[Stillinger-Weber (force field)] HgCdSeTe (P3m1), +2.4% uniaxial strain parallel to [1-100]: mean atomic volume = 31.1 Å³/atom
[PET-OMAD-S (machine-learned potential)] Rh10HfGe5 (Pm): mean atomic volume = 14.0 Å³/atom
[r²SCAN] URhGa5 (P4/mmm): mean atomic volume = 17.6 Å³/atom
[r²SCAN-L] GeHfO3 (R3m): mean atomic volume = 14.0 Å³/atom
[MACE-MPA-0 (machine-learned potential)] ZrNiGe (Pnma): mean atomic volume = 15.9 Å³/atom
[OFR2] Cu7Cd (Fm-3m), at 20 GPa: mean atomic volume = 11.2 Å³/atom
[PET-MAD-S 1.6 (machine-learned potential)] Ba6ZnAu (I4/mmm): mean atomic volume = 46.8 Å³/atom
[r²SCAN] Cu7In (Fm-3m): mean atomic volume = 12.7 Å³/atom
[PET-OMAD-S (machine-learned potential)] SrMoWS6 (C2): mean atomic volume = 23.0 Å³/atom
[r²SCAN] La2MnCo3P4 (P-4m2): mean atomic volume = 15.1 Å³/atom
[MACE-MPA-0 (machine-learned potential)] Ba2BiPO6 (Fm-3m): mean atomic volume = 14.1 Å³/atom
[vdW-DF2] NiCo6Ge (P-6m2), ε_biax = +0.75% in the (0001) plane: mean atomic volume = 12.1 Å³/atom
[GGA-PBEsol] Ni3In2 (P-3m1): mean atomic volume = 15.2 Å³/atom
[GGA-PBEsol] SiO2 (Ama2), pressurized to 12 GPa: mean atomic volume = 11.5 Å³/atom [measured: SiO2 (P3221) at ambient pressure: volume = 12.56 Å³/atom (diffraction)]
[r²SCAN] CuCNTe (P63mc): mean atomic volume = 23.3 Å³/atom
[HSE] InRuNi2C (P4/mmm): mean atomic volume = 12.0 Å³/atom